DFT results

Al<sub>4</sub>CO<sub>4</sub> (Cmc2<sub>1</sub>, no. 36)
functional: r²SCAN+rVV10
bulk modulus: 139 GPa

La<sub>2</sub>RhSi (R3m, no. 160), (0001) facet
functional: RPBE
adsorption energy of H by RPBE: -0.68 eV

pyrite-type MgSe<sub>2</sub> (Pa-3, no. 205)
functional: evGW0
calculated band gap: 3.44 eV

CaTaO2N (Pnma)
functional: r²SCAN, harmonic
lowest optical phonon at Γ (negative if imaginary) by r2SCAN: -222 cm⁻¹
highest phonon at Γ without the LO shift by r2SCAN: 934 cm⁻¹
lowest phonon among the waves that double the cell (negative if imaginary) by r2SCAN: -130 cm⁻¹
most imaginary phonon (negative, or 0 if there is none) by r2SCAN: -222 cm⁻¹
top of the phonon spectrum by r2SCAN: 934 cm⁻¹

LaPd<sub>4</sub>In<sub>2</sub> (I4/mmm, no. 139)
functional: the RPA on formation and cohesion (on r²SCAN's orbitals)
remark: from fcc In
formation energy by the RPA: -0.72 eV per atom

TiPd<sub>2</sub>Cu (I4/mmm, no. 139)
functional: r²SCAN
volume: 14.1 Å³ per atom

MnFeCo6 (Amm2)
functional: r²SCAN
elongation of the equilibrium shape: 1.02
flatness of the equilibrium shape: 1
mean surface energy of the equilibrium shape: 2.518 J/m²
formation energy of a 5 nm particle: 0.117 eV per atom
sphericity of the equilibrium shape: 0.96

Y<sub>3</sub>C<sub>2</sub> (P-3m1, no. 164)
functional: rev-vdW-DF2
barrier to sliding: 4.33 meV/Å²
barrier to sliding, at the harder gap if there are two: 4.33 meV/Å²

Zr<sub>8</sub>O<sub>2</sub>N<sub>3</sub> (R-3m, no. 166)
functional: r²SCAN
bulk modulus: 179 GPa

half-Heusler ZrCoSb
functional: r²SCAN
shear modulus: 86 GPa
Young's modulus: 216 GPa
experimental value: Young's modulus = 207 GPa (half-Heusler, polycrystal, spark plasma sintered, PEM)

orthorhombic PrGaO<sub>3</sub>, (100) facet
functional: r²SCAN+rVV10
remark: about 0.7 eV less on a face of like energy; 4f levels left out
semilocal electron affinity: 2.39 eV
semilocal ionisation energy: 6.98 eV

Sr<sub>2</sub>Sn(OH)<sub>8</sub> (P2<sub>1</sub>/c, no. 14), (100) facet
functional: r²SCAN
surface energy: 0.33 J/m²

defect chalcopyrite CdGa<sub>2</sub>S<sub>4</sub> (I-4, no. 82)
functional: DD-RSH-CAM with spin-orbit coupling
calculated excess of the least direct gap over the band gap by DD-RSH-CAM: 0.00 eV

Sm<sub>3</sub>InS<sub>6</sub> (Cmc2<sub>1</sub>, no. 36)
functional: r²SCAN
volume: 24.9 Å³ per atom
experimental value: Sm3InS6 (Pnnm): volume = 21.95 Å³/atom (diffraction)

Zr<sub>2</sub>Sb (I4/mmm, no. 139)
functional: r²SCAN+rVV10
surface energy of the lowest termination of the easiest face: 1.30 J/m²
work function of the lowest termination of the easiest face: 4.32 eV

ThGe<sub>2</sub> (Cmmm, no. 65), (130) facet
functional: PBEsol
surface energy: 1.09 J/m²